DFT results

| compound | symmetry | system | method | remark | result | measured |
|---|---|---|---|---|---|---|
| GeSiO$_3$ | Pm$\bar{3}$m, No. 221 | - | r²SCAN | - | isotropic shear modulus μ (Hill approximation) 143.2 GPa; polycrystalline Young's modulus (Hill) 359.6 GPa; elastic stiffness c11 356.2 GPa; elastic stiffness c12 190.2 GPa; elastic stiffness c44 206.2 GPa | - |
| ferroelectric NbLiO$_3$ | - | - | PET-OMAD-S (machine-learned potential) | - | isotropic shear modulus μ (Hill approximation) 68.21 GPa; polycrystalline Young's modulus (Hill) 169.8 GPa; elastic stiffness c11 201.2 GPa; elastic stiffness c12 50.21 GPa; elastic stiffness c13 67.73 GPa; elastic stiffness c33 226.4 GPa | shear modulus = 68 GPa, Young's modulus = 170 GPa, C11 = 203 GPa (single crystal), C12 = 55 GPa (single crystal, 298 K), C13 = 75 GPa (single crystal, constant field), C33 = 245 GPa (single crystal) |
| rock-salt PbSe | Fm-3m | - | MS2 | - | volume per atom 28.6 Å³ per atom | volume = 28.45 Å³/atom (120 K, diffraction) |
| PtK$_2$C$_2$ | P$\bar{3}$m1, No. 164 | under +5.4% shear between [11$\bar{2}$0] and [1$\bar{1}$00] | GGA-PBE | doubtful | average high-frequency dielectric constant 8.499; directionally averaged long-wavelength refractive index 2.915 | - |
| Cs2LiInBr6 | P4/mmm | - | GGA-PBE | doubtful: it includes the strain energy of another functional's geometry | formation energy from the elements -1.42 eV/atom | - |
| Pd2GeAl | C222 | - | LAK | doubtful: it includes the strain energy of another functional's geometry | formation energy from the elements -0.26 eV/atom | - |
| Al$_4$RhRu$_3$ | P4/mmm, No. 123 | P4/mmm-ordered, unlike-pair fraction 50% | GGA-PBEsol | - | volume per atom 13.2 Å³ per atom | - |
| Ti$_3$TaSi$_4$ | Pmmm, No. 47 | - | optB86b-vdW | - | density of states N(E) averaged over approximately E$_F$ ± 0.2 eV 0.605 states/eV per atom | - |
| PdGeAs | F$\bar{4}$3m, No. 216 | in the NiGeAs lattice | r²SCAN | - | density of states N(E) averaged over approximately E$_F$ ± 0.2 eV 0.474 states/eV per atom; mean magnitude of the group velocity on the Fermi surface 7.413 10⁵ m/s | - |
| HfW2CN2 | P3m1 | at 9 GPa | PET-OMat-S (machine-learned potential) | - | volume per atom 10.6 Å³ per atom | - |
| In$_2$GeSiO$_7$ | Cm, No. 8 | - | GGA-PBEsol | - | volume per atom 12.4 Å³ per atom | - |
| In$_3$Sc$_4$N$_7$ | Cm, No. 8 | - | r²SCAN | doubtful: it includes the strain energy of another functional's geometry | formation energy from the elements -1.20 eV/atom | - |
| cubic AlF$_3$ | - | - | GGA-PBEsol | - | a-axis length 3.608 angstrom; density ρ 2.969 g/cm^3; mean NN distance 1.804 angstrom; smallest first-neighbour distance of fluorine 1.804 angstrom; maximum distance from F to its first-shell neighbors 1.804 angstrom | AlF3 (R-3c): density = 3.07 g/cm³ (288 to 298 K) |
| Zn$_2$Hg$_3$PbS$_6$ | P3m1, No. 156 | - | PET-MAD-S 1.6 (machine-learned potential) | - | volume per atom 25.0 Å³ per atom | - |
| rhombohedral TiBaO$_3$ | R3m, No. 160 | biaxial ε$_∥$ = -1.5%, (0001) plane | PET-OMAD-S (machine-learned potential) | - | strain energy E$_s$ 5.956 meV per atom; average in-plane normal stress (+ tensile, − compressive) -5.159 GPa | - |
| ε-Ti2N | P42/mnm | - | rSCAN | - | density of states N(E) averaged over approximately E$_F$ ± 0.2 eV 0.464 states/eV per atom | - |
| MoW$_3$ | R$\bar{3}$m, No. 166 | biaxial ε$_∥$ = +1%, (0001) plane | EAM (force field) | - | volume per atom 16.1 Å³ per atom | - |
| spinel Cr$_2$MnS$_4$ | - | - | MACE-MPA-0 (machine-learned potential) | not the ground state | volume per atom 19.3 Å³ per atom | volume = 18.45 Å³/atom (diffraction) |
| In$_2$Au$_4$Rb | I4/mcm, No. 140 | -0.8% [001] uniaxial strain | r²SCAN | - | mean transverse normal strain 0.435 % | - |
| SnMn$_6$Ge | P4/mmm, No. 123 | - | LDA | not the ground state | net spin moment 1.38 μB per atom | - |
| AlBN$_2$ | Pmma, No. 51 | pressurized to 4.5 GPa | HSE06@PBE | - | calculated E$_g$ 3.43 eV | - |
| MoWS$_6$ | Amm2, No. 38 | biaxial ε$_∥$ = +1.5%, (001) plane | rVV10 | - | maximum distance from W to its first-shell neighbors 2.398 angstrom; lattice strain Δd/d$_0$ of the (001) planes -3.527 % | - |
| PbSnO2Te | I4mm | - | r²SCAN | - | density of states N(E) averaged over approximately E$_F$ ± 0.2 eV 0.269 states/eV per atom | - |
| Sn$_2$GeSiO$_8$ | C2, No. 5 | - | GGA-PBE | doubtful | hole eff. mass (directional harmonic avg.) 3.672 m_e | - |
| GaAl3O6 | R3 | - | HSE06@PBE | - | calculated minimum direct band gap 6.692 eV | GaAl3O6 (alloy, R-3c): band gap = 7.88 eV (film, XPS energy-loss onset) |
| AlGaLi$_2$O$_4$ | C2/m, No. 12 | - | GGA-PBEsol | without LO-TO splitting | highest optical phonon frequency at Γ 633 cm^-1 | - |
| cubic TaC | - | pressurized to 10 GPa | r²SCAN | - | volume per atom 10.8 Å³ per atom | TaC (Fm-3m) at ambient pressure: volume = 11.04 Å³/atom (diffraction) |
| CuMo$_9$Ti$_2$ | C2/m, No. 12 | under +3.38% shear between [100] and [001] | GGA-PBEsol | - | mean NN distance 2.647 angstrom; smallest first-neighbour distance of titanium 2.632 angstrom; maximum distance from Ti to its first-shell neighbors 3.204 angstrom | - |
| monoclinic GaInO$_3$ | C2/m, No. 12 | - | PET-OMAD-S (machine-learned potential) | - | volume per atom 12.4 Å³ per atom | GaInO3 (P63/mmc): volume = 11.42 Å³/atom (diffraction) |
| SnTiSr$_2$O$_6$ | I4/m, No. 87 | +2% [001] uniaxial strain | HSE06 | - | calculated E$_g$ 4.30 eV | - |
| ZrGe$_2$ | Cmcm, No. 63 | +1.2% [100] uniaxial strain | GGA-PBEsol | - | maximum distance from Zr to its first-shell neighbors 3.105 angstrom; mean transverse normal strain -0.345 % | - |
| Ti$_2$N$_2$Se | Cmc2$_1$, No. 36 | - | GGA-PBEsol | - | formation energy from the elements -1.23 eV/atom | - |